DFT results

PET-OMAD-S+D3(BJ) (machine-learned potential) predicts that Lu$_{3}$Sb$_{4}$Sc (space group Pm-3m, no. 221) (under uniaxial strain of +1.5% in the [111] direction) has a strain energy per atom of -0.198 meV atom⁻¹ and a uniaxial stress (tension positive) of -0.142 GPa.
DFT (PBEsol) predicts that YSc4N5 (space group R-3m) (-1% uniaxial strain along [1-100]) has a strain energy per atom of 1.401 meV atom⁻¹ and a uniaxial stress (tension positive) of -3.668 GPa.
rVV10 predicts that C$_{18}$H$_{10}$Cl$_{2}$O$_{2}$S$_{2}$ (space group P-1, no. 2) (at 0.5 GPa) has a computed min. direct gap of 1.220 eV. Measurements on C18H10Cl2O2S2 (P-1) at ambient pressure find an optical gap of 2.08 eV (295 K, optical spectroscopy).
PBEsol+SOC gives CoHfSi$_{2}$Zr (space group I-4m2, no. 119) a D(E) averaged from about 0.2 eV below to about 0.2 eV above E$_{F}$ of 0.816 states/eV per atom, a max. atomic spin moment m$_{s}$ of 0.747 Bohr magnetons and a maximum absolute local orbital moment of 0.035 Bohr magnetons.
SCAN predicts that Ca6HfS8 (space group Fm-3m) has a hole conductivity effective mass (directional harmonic mean) of 0.688 m0.
DFT (r2SCAN) gives AgCl$_{6}$Cu (space group R-3, no. 148) (at 4.5 GPa) a D(E) averaged from about 0.2 eV below to about 0.2 eV above E$_{F}$ of 0.834 states/eV per atom.
r²SCAN+D3(BJ) predicts that Pt$_{2}$SnTe$_{10}$V$_{2}$ (space group Cm, no. 8) has a net spin moment of 0.2 μB per atom.
DFT (r2SCAN) predicts that CuMoTi$_{6}$ (space group Pmmm, no. 47) has a volume of 16 Å³/atom.
hybrid DFT (HSE06) predicts that HgPbSe$_{2}$ (space group C2/m, no. 12) has a computed energy gap of 0.0 eV.
rVV10 predicts that C4Br6 (space group C2/m) (remark: doubtful) has a CBM effective mass of 1.51 m0.
r²SCAN+D3(BJ) predicts that ordered WSe$_{1.25}$S$_{0.75}$ (space group Cm, no. 8) (under uniaxial strain of +0.75% in the [010] direction) has a computed min. direct gap of 1.545 eV.
DFT (r2SCAN) predicts that Co$_{2}$In (space group P6$_{3}$/mmc, no. 194) has a density of 8.935 g/cc, an avg. NN distance r$_{NN}$ of 2.554 angstrom, a unit-cell parameter a of 4.374 angstrom, a unit-cell parameter c of 5.219 angstrom and a ⟨d⟩ from the In site to its 11 NNs of 2.714 angstrom.
PET-OMat-S (machine-learned potential) gives ordered Mg$_{0.25}$Zn$_{0.25}$Hg$_{0.5}$Se$_{0.25}$Te$_{0.75}$ (space group Amm2, no. 38) a transverse acoustic velocity v$_{T}$ in polycrystalline form of 1.589 km s⁻¹ and a Debye temperature derived from elastic moduli of 166.0 K.
DFT (PBEsol) predicts that Ag3NbSe2Te2 (space group Fmm2) has a volume of 25 Å³/atom.
DFT (PBEsol) gives B$_{2}$Fe$_{5}$Ti (space group Immm, no. 71) an enthalpy of formation of -0.3 eV per atom.
r²SCAN+rVV10 predicts that C$_{7}$Cl$_{5}$N (space group Pc, no. 7) has an enthalpy of formation of 0.1 eV per atom.